{"compound": "spinel Mn2TiO4", "space_group": "Fd-3m", "method": "LDA", "remark": "not the ground state", "maximum local spin moment [μ_B]": 4.622, "expt.": "Mn2TiO4 (α, P4122): ordered moment = 4.9 μB (for Mn, Mn I site, neutron diffraction)"}
{"compound": "VMoO5", "space_group": "P4/n", "system": "sheet, 2 layers", "method": "HSE06", "maximum local spin moment [μ_B]": 0.684}
{"compound": "copper cobalt tin sulphide", "space_group": "I-42m", "method": "LDA+U", "maximum local spin moment [μ_B]": 2.217}
{"compound": "chromium orthoniobate", "space_group": "I-4m2", "system": "(100) slab, 7.7 Å film", "method": "r2SCAN", "maximum local spin moment [μ_B]": 2.860}
{"compound": "Na2NiAlF7", "space_group": "Imma", "method": "r2SCAN", "maximum local spin moment [μ_B]": 1.723, "expt.": "Na2NiAlF7 (phase not stated): ordered moment = 1.1 μB (for Ni, 4.2 K, neutron diffraction)"}
{"compound": "ReK2ICl5", "space_group": "I4mm", "method": "r2SCAN", "maximum local spin moment [μ_B]": 2.506}
{"compound": "CdCl2-type cobaltous chloride", "system": "nanosheet, 1 layer", "method": "LDA (VWN)+U", "maximum local spin moment [μ_B]": 2.664}
{"compound": "sodium manganese(III) oxide", "space_group": "P2/c", "method": "RPBE", "maximum local spin moment [μ_B]": 3.473, "expt.": "NaMnO2 (C2/m): ordered moment = 2.92 μB (for Mn)"}
{"compound": "NiIBr", "space_group": "R3m", "system": "nanosheet, 1 layer", "method": "LDA", "maximum local spin moment [μ_B]": 1.234}
{"compound": "rubidium lithium iron fluoride (Rb2LiFeF6)", "space_group": "P-3m1", "method": "PBEsol", "maximum local spin moment [μ_B]": 4.072}
{"compound": "GeCrTe3", "system": "sheet", "method": "PBEsol", "maximum local spin moment [μ_B]": 2.801}
{"compound": "iron aluminum gallium fluoride (Fe2AlGaF10)", "space_group": "C2/m", "method": "PBE+D2", "maximum local spin moment [μ_B]": 3.321}
{"compound": "MnCu2GeS4", "space_group": "Pmn21", "method": "rSCAN", "maximum local spin moment [μ_B]": 4.219, "expt.": "ordered moment = 4.3 μB (for Mn, neutron diffraction)"}
{"compound": "hcp elemental gadolinium", "space_group": "P63/mmc", "system": "(0001) slab, 5.8 Å film", "method": "WC", "maximum local spin moment [μ_B]": 7.175}
{"compound": "ilmenite CoTiO3", "method": "PBE", "remark": "doubtful", "maximum local spin moment [μ_B]": 2.545, "expt.": "ordered moment = 3.08 μB (ilmenite, for Co, 1.5 K, neutron powder diffraction)"}
{"compound": "hafnium vanadium oxide (HfVO4)", "space_group": "P21", "system": "(001) slab, 14.9 Å film", "method": "r2SCAN", "maximum local spin moment [μ_B]": 0.904}
{"compound": "Al4Ga4P3As5", "space_group": "Pm", "system": "neutral aluminum-site vacancy (site 4 of 4), 32-atom cell", "method": "r2SCAN", "maximum local spin moment [μ_B]": 0.238}
{"compound": "Cs2PbO3", "space_group": "Cmcm", "system": "N substituting for O (3-fold site), 16.7% N", "method": "PBEsol", "remark": "doubtful", "maximum local spin moment [μ_B]": 0.613}
{"compound": "GaIn5As5Sb", "space_group": "P3m1", "system": "neutral gallium-site vacancy, 48-atom cell", "method": "PBE+D3(BJ)", "maximum local spin moment [μ_B]": 0.071}
{"compound": "chromium(III) oxide chloride", "system": "nanosheet", "method": "PBEsol+U", "maximum local spin moment [μ_B]": 2.635}
{"compound": "ramsdellite manganese(IV) oxide", "space_group": "Pnma", "method": "PBEsol", "remark": "not the ground state", "maximum local spin moment [μ_B]": 2.755, "expt.": "MnO2 (rutile, P42/mnm): ordered moment = 2.34 μB (for Mn, neutron scattering)"}
{"compound": "BaPS3", "space_group": "P21/c", "system": "germanium dopant on a phosphorus site, 12.5% Ge", "method": "PBEsol", "maximum local spin moment [μ_B]": 0.071}
{"compound": "manganese disulphide", "space_group": "Fd-3m", "system": "chromium dopant on a manganese site, 25% Cr", "method": "PBEsol", "maximum local spin moment [μ_B]": 2.679}
{"compound": "VTl2CS", "space_group": "P-6m2", "system": "(11-20) slab, 6.9 Å film", "method": "HSEsol", "maximum local spin moment [μ_B]": 1.166}